Calculations on tetragonal ordered ZnSe0.5Te0.5 (space group I-42d, tetragonal) with Stillinger-Weber (force field) yield a volume of 25.6 Å³/atom. Calculations on tetragonal Sc2Sr3O6 (space group I4/mmm, tetragonal) with r2SCAN meta-GGA yield a volume of 15.0 Å³/atom. Calculations on BiSeBr (space group P63mc) (+1.5% biaxial strain in the (0001) plane) with r2SCAN+D3(BJ) yield a volume of 32.2 Å³/atom. With r2SCAN meta-GGA, we obtain for tetragonal ZnCdMg2Te4 (space group P-4m2, tetragonal) (+2% (110) biaxial strain) a volume of 33.2 Å³/atom. Calculations on wurtzite ZnSe (-1.5% (10-10) biaxial strain) with WC yield a volume of 22.6 Å³/atom. When unstrained ZnSe (P63mc) is measured, the volume is 22.39 Å³/atom (diffraction). Calculations on Pb3S2Se (space group C2/c) (-2.4% biaxial strain in the (001) plane) with DFT (PBEsol) yield a volume of 26.0 Å³/atom. With DFT-LDA, we obtain for Sc2NiTl (space group P4/mmm) a volume of 18.0 Å³/atom. Calculations on cubic CuRuHfSc (space group F-43m, cubic) with r2SCAN+rVV10 yield a volume of 16.5 Å³/atom. Calculations on tetragonal Zn2MgBeS4 (space group P-42m, tetragonal) (-0.5% (100) biaxial strain) with PET-OMat-S (machine-learned potential) yield a volume of 19.2 Å³/atom. Calculations on TiClI3 (space group P63mc) with DFT-LDA yield a volume of 36.4 Å³/atom. Calculations on Mg2ScAu (space group P4mm) with PET-OMat-S (machine-learned potential) yield a volume of 20.8 Å³/atom. With r2SCAN meta-GGA, we obtain for W2Ga (space group Fmmm) a volume of 15.4 Å³/atom. Calculations on trigonal Zn6AuCa2 (space group P-3m1, trigonal) with DFT (PBEsol) yield a volume of 18.0 Å³/atom. Calculations on Zr3Ga (space group Pm-3n) with HSE06 hybrid DFT yield a volume of 20.8 Å³/atom. Calculations on Ga2AlN3 (space group I-4m2) (-0.8% uniaxial strain along [110]) with DFT (PBEsol) yield a volume of 11.0 Å³/atom. With HSE06 hybrid DFT, we obtain for monoclinic La2C2N4ClF (space group Pm, monoclinic) a volume of 15.3 Å³/atom. Calculations on rhombohedral TiMgO3 (space group R32, rhombohedral) with PET-OMAD-S (machine-learned potential) yield a volume of 10.7 Å³/atom. As measured, TiMgO3 (R-3) has a volume of 10.26 Å³/atom (diffraction). Calculations on AgCu8 (space group I4/mmm) (+2.4% biaxial strain in the (001) plane) with HSE06 hybrid DFT yield a volume of 12.7 Å³/atom. Calculations on monoclinic Mg2Ge2PBi3 (space group C2, monoclinic) with DFT (PBEsol) yield a volume of 30.3 Å³/atom. With DFT-LDA, we obtain for trigonal SbP (space group P-3m1, trigonal) (remark: doubtful: it relaxed to a cell whose proportions differ from the given one's by over 8%) a volume of 24.6 Å³/atom. Calculations on BaSr2Zn3O6 (space group C2) (at 6 GPa) with r2SCAN+SOC yield a volume of 14.8 Å³/atom. With SevenNet-0+D3(BJ) (machine-learned potential), we obtain for monoclinic Bi2Sb2S2Te3Se (space group Cm, monoclinic) a volume of 29.0 Å³/atom. Calculations on Ga4AlAs2Sb3 (space group Cm) with HSE06 hybrid DFT yield a volume of 26.5 Å³/atom. With N12, we obtain for NiCo4Pd (space group P2/m) a volume of 11.3 Å³/atom.